Computed values

compound, space group, case, functional, remark, result, expt.
hexagonal-diamond Ge, "P63/mmc, #194", "+2.4% [11-20] uniaxial strain, lateral dimensions fixed", HSE06, "doubtful: the step to a band edge, which was taken from another method's bands, may not hold here", theoretical band gap Eg 0.0 eV, -
vanadium indium carbide V2InC, "P63/mmc, #194", -, PBEsol, -, volume per atom 13 Å3/atom, -
Ga4SeS3, "P3m1, #156", uniaxial strain ε = -2.4% along [1-100], PBE+D3(BJ), -, theoretical band gap Eg 1.3 eV, -
gallium aluminum phosphide GaAlP2, "P3m1, #156", -, PET-OMAD-S (machine-learned potential), without LO-TO splitting, highest Γ-point phonon frequency 430 cm^-1, -
iron carbide Fe3C2, "I4/mmm, #139", biaxially strained by +1.5% in the (001) plane, PBE, -, lattice strain perpendicular to the (001) planes -0.794 %, -
Sr2HfTiO6, Amm2, started as Amm2, PBEsol, -, lowest optical phonon frequency at Γ (imaginary shown as negative) 69.06 cm^-1; average high-frequency dielectric constant 4.895; zero-frequency electronic refractive index (directional average) 2.212, -
iron oxide FeO, "I-4m2, #119", at a pressure of 4.5 GPa, LDA, doubtful, electronic density of states near the Fermi level (within about 0.4 eV) 1.015 states/eV per atom; maximum atom-resolved spin moment 1.892 μ_B, "FeO (Fm-3m): ordered moment 4.03 μB (for Fe, for the composition Fe₀.₉₉O, at 8 K, by neutron diffraction, on a powder)"
molybdenum titanium nitride MoTiN2, "R-3m, #166", in the unit cell of ZrTiN2, PBEsol, -, mean NN distance 2.176 angstrom; mean distance d_avg of the 6 nearest atoms from the Mo site 2.227 angstrom, -
zinc-blende MgTe, -, -, r²SCAN, -, melting point 1486 K, "MgTe (β, wurtzite, P63mc): melting point 1360 K"
Cu2O, Pn-3m, -, rSCAN, -, theoretical band gap Eg 0.8 eV, band gap 2.0 eV (cuprite)
BaCrSb2, I4/mmm, -, PBE, -, lattice parameter a 4.400 angstrom; c lattice constant 25.00 angstrom; mass per unit volume 5.940 g/cm3; mean NN distance 3.039 angstrom; distance from antimony to the closest atom in its first coordination shell 2.749 angstrom; distance from antimony to the furthest atom in its first coordination sphere 3.111 angstrom, -
SnGeSSe3, "P3m1, #156", uniaxial strain ε = -1% along [1-100], HSE06, -, theoretical band gap Eg 0.6 eV, -
Li2BiAsCl12, P-1, -, r2SCAN+SOC, doubtful, harmonic average of the effective mass of holes over crystal directions 5.633 m₀, -
magnesium beryllium hydride MgBe2H6, "C222, #21", -, PBEsol, -, E_form 0.0 eV atom⁻¹, -
sodium oxide NaO, "Immm, #71", -, r2SCAN+D3(BJ), -, harmonic average of the effective mass of holes over crystal directions 2.788 m₀, -
PbSi3C2Ge2, "P3m1, #156", -, PBEsol, -, E_form 0.2 eV atom⁻¹, -